First-principles data

the Ta-Cu compound TaCu5 (space group P-62m, no. 189) was studied in BEEF-vdW, where its V/N equals 13 Å³/atom.

Within WC, BaVI4 (barium vanadium iodide) (space group P2/m, no. 10) (FM configuration) is found to have a computed band-gap energy of 0.9 eV.

Within PET-OMat-S (machine-learned potential), the Mn-Ni-Ga compound MnNi2Ga (space group P4/mmm, no. 123) (remark: not the ground state) is found to have a V/N of 12 Å³/atom.

Within SG4, YHfFe2CGe2 (space group Cm, no. 8) (at a pressure of 5 GPa) is found to have a V/N of 14 Å³/atom.

V2S5 (space group P21/m) (+1% uniaxial strain along [010]) was studied in r2SCAN+D3(BJ), where its distance from vanadium to the furthest atom in its first coordination sphere equals 2.608 Å.

Within DFT-r2SCAN, ScGaO3 (scandium gallium oxide) (space group P6_3/mmc, no. 194) is found to have an electron effective mass m* of 0.30 m_e.

Within DFT-HSE06, the Nb-Cr-Mo compound Nb2Cr3Mo (space group R-3m, no. 166) is found to have a density of states N(E) averaged over approximately EF ± 0.2 eV of 0.576 states/eV per atom.

the Cr-Au compound Cr3Au5 (space group Cmmm, no. 65) (at a pressure of 6 GPa) was studied in DFT-r2SCAN (remark: not the ground state), where its total magnetic moment per atom equals 1.6 μ_B/atom.

the Ag-Cd compound AgCd5 (space group P4/mmm, no. 123) was studied in PET-OMAD-S (machine-learned potential) (remark: doubtful: the cell is unstable against strain in DFT), where its single-crystal elastic constant C11 equals 81.39 GPa, its single-crystal elastic constant C12 equals 73.26 GPa, its single-crystal elastic constant C13 equals 54.43 GPa, its single-crystal elastic constant C33 equals 86.39 GPa and its single-crystal elastic constant C44 equals -2.46 GPa.

Within DFT-r2SCAN, the Ta-Ru-Pd compound TaRuPd4 (space group F-43m, no. 216) is found to have a formation energy of 0.1 eV atom⁻¹.

Within DFT-r2SCAN, CsYMnCl6 (cesium yttrium manganese chloride) (space group P312, no. 149) is found to have a maximum spin magnetic moment on a single atom of 4.535 μB.

Sr2Pb3O8 (space group C2/m) was studied in DFT-r2SCAN, where its formation energy equals -1.8 eV atom⁻¹.

the Ti-Ru-Al compound TiRuAl2 (space group F-43m, no. 216) (biaxially strained by +0.75% in the (111) plane) was studied in DFT-r2SCAN, where its electron effective mass m* equals 0.42 m_e.

Within DFT-PBEsol, Sb4As2SeS2 (space group P1, no. 1) (ordered Cm structure) is found to have a density ρ of 5.647 g/cm³ and an average nearest-neighbor distance of 2.693 Å.

Within DFT-PBEsol, Li2RuO3 (lithium ruthenate) (space group C2/m, no. 12) is found to have a density of states N(E) averaged over approximately EF ± 0.4 eV of 0.490 states/eV per atom.

Within DFT-r2SCAN, ordered Cd0.25Hg0.25Zn0.5Te (space group Pm, no. 6) is found to have a lowest zone-centre optic mode frequency (negative when imaginary) of 22.83 cm^-1.

the Ni-Au-Sn compound Ni3Au3Sn2 (space group Pm, no. 6) (+1.6% biaxial (001) strain at constant perpendicular cell length) was studied in DFT-r2SCAN, where its density of states N(E) averaged over approximately EF ± 0.2 eV equals 0.528 states/eV per atom, its elastic strain energy equals 6.907 meV/atom and its average in-plane stress (tensile positive) equals 4.235 GPa.

AuPd2SnBi (space group P3m1) was studied in WC, where its formation energy equals 0.0 eV atom⁻¹.

C6H18Cr2N12 (space group R-3, no. 148) (ε_[1-100] = +0.8%, uniaxial) was studied in DFT-r2SCAN, where its total magnetic moment per atom equals 0.2 μ_B/atom.

Within DFT-PBEsol, Ti3MoC4 (space group I4/mmm) is found to have a lowest zone-centre optic mode frequency (negative when imaginary) of 232.3 cm^-1.

Within DFT-PBEsol, TaCo6Ti5 (space group Cmmm) is found to have a density of states N(E) averaged over approximately EF ± 0.4 eV of 1.222 states/eV per atom, a spin polarisation near the Fermi level of 6.68 % and a maximum spin magnetic moment on a single atom of 0.728 μB.

InGa3N3Sb (space group Cm, no. 8) (biaxially strained by -2.4% in the (001) plane) was studied in DFT-r2SCAN, where its density of states N(E) averaged over approximately EF ± 0.2 eV equals 0.172 states/eV per atom and its average in-plane stress (tensile positive) equals -2.077 GPa.

the Ti-Cr-Ag compound TiCr2Ag9 (space group P4/mmm, no. 123) was studied in MACE-MPA-0 (machine-learned potential), where its incompressibility equals 87 GPa.

CrN (space group I4/mmm) was studied in DFT-PBEsol, where its V/N equals 8 Å³/atom. In the lab, CrN (Fm-3m) shows a volume of 8.92 Å³/atom (diffraction).

Within PET-OMat-S (machine-learned potential), SrNiO3 (strontium nickelate) (space group P6_3mc, no. 186) (biaxially strained by -0.75% in the (11-20) plane) is found to have a V/N of 12 Å³/atom.

Within SCAN, Hf4SnS10 (hafnium tin sulfide) (space group C2/m, no. 12) (remark: doubtful: it includes the strain energy of another functional's geometry) is found to have a formation energy of -1.5 eV atom⁻¹.

AuInO2 (gold indium oxide) (space group P6_3/mmc, no. 194) was studied in optPBE-vdW, where its formation energy equals -1.1 eV atom⁻¹.

Within DFT (LDA), PbCd2Se2Te (space group P3m1, no. 156) is found to have a formation energy of -0.4 eV atom⁻¹.

MgY2Ag (space group Ima2) was studied in PET-OMAD-S (machine-learned potential) (remark: doubtful: it relaxed to a cell whose proportions differ from the given one's by over 8%), where its V/N equals 25 Å³/atom.

CdGePSb (space group Pc, no. 7) (P1 configuration, 50% heteroatomic pairs) was studied in MACE-MPA-0+D3(BJ) (machine-learned potential), where its shear modulus (VRH average) equals 10.90 GPa, its polycrystalline Young's modulus (Hill) equals 30.15 GPa, its frequency of the highest optical mode at Γ in the computed cell equals 305.2 cm^-1, its relative energy vs. I212121 ordering equals 3.382 meV/atom, its Poisson's ratio from the Hill-averaged bulk and shear moduli equals 0.384 and its polycrystalline P-wave velocity equals 3.277 km/s.

RaIrPtO6 (radium iridium platinum oxide) (space group P-31c, no. 163) was studied in DFT-PBEsol, where its density ρ equals 8.434 g/cm³, its average nearest-neighbor distance equals 2.044 Å, its cell length a equals 5.316 Å and its c equals 11.41 Å.

Within DFT-r2SCAN, the Y-Mn-Co compound YMn2Co2 (space group I4/mmm, no. 139) (remark: not the ground state) is found to have a density of states N(E) averaged over approximately EF ± 0.2 eV of 1.093 states/eV per atom, a spin polarisation near the Fermi level of 23.26 % and a maximum spin magnetic moment on a single atom of 2.937 μB.